At the PBE level, HfTi<sub>3</sub>O<sub>8</sub> (P-4m2) (applied [110]–[001] shear of +6.75%) (remark: doubtful: the cells may differ in a second way, such as a distortion that only some of them made, so their differences needn't come from the stated change) shows an energy relative to the unstrained structure of 6.425 meV/atom. According to LDA, SnGeO4 (Pmn21) has a harmonic mean of the directional hole effective masses of 1.426 m0. According to MS2, Sr<sub>2</sub>SnTiO<sub>6</sub> (P4/mmm) (keeping the Ba<sub>2</sub>SnTiO<sub>6</sub> lattice) has a theoretical smallest direct gap of 2.667 eV. According to LDA, MgZnO<sub>2</sub> (Cm) (uniaxial strain ∥ [100]: -1.5%) has a harmonic mean of the directional hole effective masses of 0.812 m0, an energy relative to the unstrained structure of 0.989 meV/atom and a uniaxial stress σ (positive in tension) of -1.734 GPa. At the PBE level, Cd4SSeTe2 (Pm) shows a harmonic mean of the directional hole effective masses of 0.183 m0. According to r2SCAN, CuAu-ordered Ga<sub>2</sub>AsSb ((001) plane strained biaxially by -1.2%) has a lowest optical phonon frequency at Γ (imaginary shown as negative) of 66.17 cm^-1. According to PBEsol, L12 triiron aluminide (remark: without LO-TO splitting) has a highest-frequency Γ mode without LO–TO splitting of 371 cm^-1. At the r²SCAN+rVV10 level, Fe<sub>3</sub>Rh (Fm-3m) (keeping the Fe<sub>3</sub>Al lattice) shows a net magnetic moment μ of 2.34 Bohr magnetons per atom. Experimentally, unstrained Fe0.75Rh0.25 (alloy) has a saturation moment per atom of 2.39 μB (0 K). At the rSCAN level, PbNbO<sub>3</sub> (Pm-3m) shows an electronic DOS in a window of about ±0.2 eV centered on the Fermi energy of 0.371 states/eV per atom. At the PBE level, CdAuAlS<sub>4</sub> (R3m) shows a formation energy from the elements of -0.38 eV per atom. At the PBEsol+D3 level, MgCdSe<sub>2</sub> (I-42d) shows a formation energy from the elements of -0.90 eV per atom. According to PBE+D3(BJ), TaMoS<sub>2</sub>Te<sub>2</sub> (P3m1) has a formation energy from the elements of -0.66 eV per atom. At the PBEsol level, LaYAl<sub>2</sub>O<sub>6</sub> (I-42m) (-3.6% strain along the [100] axis, no transverse cell relaxation) shows an effective mass of electrons of 0.61 m0. At the HSE06 level, iron monosilicide (C2/m) shows a net magnetic moment μ of 1.01 Bohr magnetons per atom. When FeSi (phase not stated) is measured, the saturation moment per atom is 0.1 μB (5 K, disordered alloy, per Fe atom, magnetisation measurements). At the LDA level, cubic indium nitride ((001) plane strained biaxially by -4.5%) (remark: without LO-TO splitting) shows a highest-frequency Γ mode without LO–TO splitting of 526 cm^-1. In the lab, InN (F-43m) shows a highest zone-centre phonon of 457 cm⁻¹ (film, Raman scattering). At the PBEsol level, delta′-niobium nitride ((0001) plane strained biaxially by +2.4%) shows a unit cell dimension a of 3.029 Å, a c of 5.432 Å, a crystallographic density D<sub>x</sub> of 8.228 g/cc, an average distance from each atom to its closest neighbor of 2.214 Å, a smallest first-neighbour distance of nitrogen of 2.214 Å and a largest N–ligand distance in the first coordination shell of 2.214 Å. Measurements on unstrained NbN (P63/mmc) find a = 2.967, c = 5.538 Å (diffraction). Measurements on unstrained NbN (fcc, Fm-3m) find a density of 8.4 g/cm³ (298 K). According to EAM (force field), Mo<sub>2</sub>Ag<sub>2</sub>Cu (I4mm) (remark: doubtful: it relaxed to a cell whose proportions differ from the given one's by over 8%) has a V/N of 16.4 Å³/atom. At the PBEsol level, ThZn<sub>2</sub> (P6/mmm) (applied [1-100]–[11-20] shear of +1.2%) shows an electronic DOS in a window of about ±0.2 eV centered on the Fermi energy of 0.995 states/eV per atom, an energy relative to the unstrained structure of 0.493 meV/atom and a shearing stress (τ) of 0.647 GPa. According to r2SCAN, Cu3Si4O12 (Im-3) has a net magnetic moment μ of 0.05 Bohr magnetons per atom. According to r2SCAN, 4H-silicon carbide (uniaxial strain ∥ [0001]: +0.5%) has an energy relative to the unstrained structure of 0.439 meV/atom and a uniaxial stress σ (positive in tension) of 2.824 GPa. At the PBE level, ReSSe (P-3m1) shows a DOS at E<sub>F</sub> of 0.620 states/eV per atom. According to PBEsol, SnGeSi (P3m1) (-2% uniaxial strain along [11-20]) has an electronic DOS in a window of about ±0.2 eV centered on the Fermi energy of 0.051 states/eV per atom, an energy relative to the unstrained structure of 3.143 meV/atom and a uniaxial stress σ (positive in tension) of -1.967 GPa. According to PBE, NbMoNi4Al2 (P4/mmm) (+4.5% shear strain between [001] and [100]) has an electronic DOS in a window of about ±0.2 eV centered on the Fermi energy of 0.615 states/eV per atom. At the PBEsol level, HfTi7Si8 (Pm) shows a formation energy from the elements of -0.84 eV per atom.